First-principles data

Formula & Space group & System & Method & Remark & Result & experiment \\
\hline
RuRhCoNi & Pm & superlattice with a 1 + 1 repeat & GGA-PBE & - & mean density of states in a window of roughly ±0.4 eV centred on E$_{F}$ 1.264 states/eV per atom; spin polarization near the Fermi level -21.93 %; largest local spin magnetic moment μ$_{spin}$ 1.774 Bohr magnetons & - \\
Ni$_{2}$BC & Pmma & superlattice with a 1 + 1 repeat & MACE-MPA-0 (machine-learned potential) & - & bulk elastic modulus 262 GPa & - \\
In$_{2}$Ga$_{2}$Sb$_{3}$P & P-42m & superlattice with a 2 + 2 repeat & r²SCAN & - & formation energy from the elements -0.23 eV per atom & - \\
HfTiGe$_{2}$Si$_{2}$ & P2 & superlattice with a 2 + 2 repeat & PET-OMat-S (machine-learned potential) & - & Hill-averaged shear modulus G$_{H}$ 86.81 GPa; VRH Young's modulus 210.3 GPa & - \\
Hf2SeTe3 & P3m1 & - & PBE+D3(BJ) & - & formation energy from the elements -0.94 eV per atom & - \\
Nb$_{2}$CN & Pmm2 & - & LDA & - & mean density of states in a window of roughly ±0.4 eV centred on E$_{F}$ 0.513 states/eV per atom & - \\
TiSSe & - & sheet, two layers, turned 180°, S over Se & LDA & - & work function 5.72 eV & - \\
tin(IV) sulfide (SnS$_{2}$) & - & freestanding sheet & LDA (VWN) & - & calculated bandgap 1.39 eV & - \\
Al3Sn & I4/mmm & - & r²SCAN & - & formation energy from the elements 0.23 eV per atom & - \\
FeB-type hafnium monosilicide & - & - & r²SCAN & - & average volume per atom 16.9 Å³ per atom & volume = 16.97 Å³/atom (diffraction) \\
CsLuSeS & P2$_{1}$/m & superlattice with a 2 + 2 repeat & r²SCAN & - & hole effective mass (harmonic mean over directions) 0.510 m0 & - \\
SnBiSbTe$_{4}$ & - & freestanding sheet & HSE06@PBE & - & calculated bandgap 0.89 eV & - \\
Bi2SeTe2 & - & sheet, two layers, turned 180°, Te over Bi & HSE & doubtful & valence band maximum below the vacuum level 5.38 eV & - \\
zirconium(IV) sulfide (ZrS$_{2}$) & - & freestanding sheet, 2L, parallel orientation, S eclipsing S & HSEsol & - & calculated smallest direct gap 2.511 eV & - \\
TaNbAsP & Cm & superlattice with a 1 + 1 repeat & SevenNet-0 (machine-learned potential) & - & formation energy from the elements -0.74 eV per atom & - \\
MgAu$_{3}$ & P6$_{3}$/mmc & - & GGA-PBE & - & average volume per atom 17.7 Å³ per atom & MgAu3 (Cmcm): volume = 16.92 Å³/atom (diffraction) \\
paraelectric SbSI & Pnma & - & r2SCAN+D3(BJ) & - & formation energy from the elements -0.53 eV per atom & SbSI (phase not stated): formation enthalpy = -25.4 kcal/mol (vapour pressure measurement) \\
CaPbCl$_{4}$ & R-3m & superlattice with a 1 + 1 repeat & GGA-PBEsol & - & density 4.151 g/cc; average nearest-neighbor distance 2.885 Å; lattice parameter a 4.807 Å; lattice constant c 23.33 Å; average distance from Ca to its 8 nearest neighbors 2.896 Å; average distance from Pb to its 8 nearest neighbors 2.975 Å & - \\
KInOSe & Pmm2 & - & PW91 & - & mean density of states in a window of roughly ±0.4 eV centred on E$_{F}$ 0.140 states/eV per atom & - \\
PtTe & - & freestanding sheet, 2L, parallel orientation, Te eclipsing Te & LDA & - & work function 4.71 eV & - \\
indium monoselenide (InSe) & - & freestanding sheet & r2SCAN+rVV10 & - & valence band maximum below the vacuum level 6.27 eV & - \\
zirconium nitride bromide (ZrNBr) & - & freestanding sheet, bilayer, one layer rotated by 180°, Br directly above N & LDA & - & valence band maximum below the vacuum level 6.43 eV & - \\
millerite (NiS) & R3m & - & r²SCAN & - & average volume per atom 13.6 Å³ per atom & volume = 14.02 Å³/atom (diffraction) \\
manganese disulfide (MnS$_{2}$) & - & freestanding sheet, 2L, parallel orientation, S eclipsing S & LDA & - & work function 6.01 eV & - \\
HfCrN2 & P-3m1 & - & GGA-PBE & - & mean density of states in a window of roughly ±0.4 eV centred on E$_{F}$ 0.330 states/eV per atom; spin polarization near the Fermi level 22.85 %; largest local spin magnetic moment μ$_{spin}$ 2.349 Bohr magnetons & - \\
InScSTe$_{2}$ & - & freestanding sheet & HSEsol & doubtful & E$_{vac}$ − E$_{CBM}$ 4.61 eV & - \\
BaSrZr2O6 & P4/mmm & - & GGA-PBE & - & conduction-band effective mass 0.47 m0 & - \\
YNiIr & Imma & superlattice with a 1 + 1 repeat & PET-OMat-S (machine-learned potential) & - & bulk elastic modulus 153 GPa & - \\
ScVAl2Sb2 & F222 & - & GGA-PBEsol & - & lattice parameter a 5.311 Å; b-axis lattice constant 9.049 Å; lattice constant c 9.285 Å; density 5.856 g/cc; average nearest-neighbor distance 2.764 Å; average distance from Sc to its 10 nearest neighbors 2.924 Å & - \\
gallium(II) sulfide (GaS) & - & freestanding sheet, untwisted bilayer, S facing a hollow of the other layer & PBE+D3 & - & valence band maximum below the vacuum level 5.75 eV & - \\
VTeSe & - & freestanding sheet, bilayer, one layer rotated by 180°, Se directly above V & PBE+D3(BJ) & - & largest local spin magnetic moment μ$_{spin}$ 0.908 Bohr magnetons; interlayer binding energy of the bilayer 0.582 J m-2 & - \\
AlGaPAs & R3m & - & GGA-PBEsol & - & calculated bandgap 1.04 eV & - \\